vdW-DF3-opt2 predicts that C15 Co₂Zr has a spin moment of Zr of 0.00 μB and a spin moment of Co of 0.00 μB.
BEEF-vdW predicts that Yb (Fm-3m) has a lattice constant a of 5.281 Å. As measured, it has a = 5.46 Å (fcc, 298 K).
G0W0 from r2SCAN predicts that scheelite-type barium tungstate (on the r2SCAN structure) has a calculated least direct gap of 7.45 eV.
DD-r2SCANH with spin-orbit coupling gives Sb5O7I (P21/c) (on the r2SCAN+rVV10 structure) a calculated least direct gap of 3.99 eV. In the lab, Sb5O7I (P21/c) shows an optical gap of 3.3 eV (2MC, single crystal, 298 K, optical absorption edge).
rVV10 predicts that 3R-CuLaO₂ has a volume of 19 Å³/atom. Measurements on CuLaO2 (R-3m) find a volume of 18.10 Å³/atom (diffraction).
BEEF-vdW gives L10 HgPt a volume of 19 Å³/atom. When it is measured, the volume is 16.88 Å³/atom (diffraction).
r2SCAN+rVV10 gives samarium scandate (SmScO₃) (Pnma, orthorhombic) a bulk modulus of 182 GPa.
rev-vdW-DF2 predicts that bismuth zinc oxyborate (Bi₂ZnB₂O₇) (Pba2, orthorhombic) has a bulk modulus of 101 GPa.
r2SCAN predicts that Ag₂Gd (I4/mmm, tetragonal) has a volume of 22 Å³/atom. Measurements on Ag2Gd (I4/mmm) find a volume of 21.84 Å³/atom (diffraction).
r2SCAN0 predicts that chromium tetraphosphide (CrP₄) (C2/c, monoclinic) has a volume of 16 Å³/atom.
revPBE predicts that Ba3Gd2P4S16 (Pbcn) (remark: in its own antiferromagnetic order) has a net magnetic moment of 0.0 μB/atom.
an optimally tuned hybrid with spin-orbit coupling predicts that In₄P₆S₁₈ (P2₁/c, monoclinic) (on the r2SCAN+rVV10 structure) has a calculated band gap of 3.0 eV.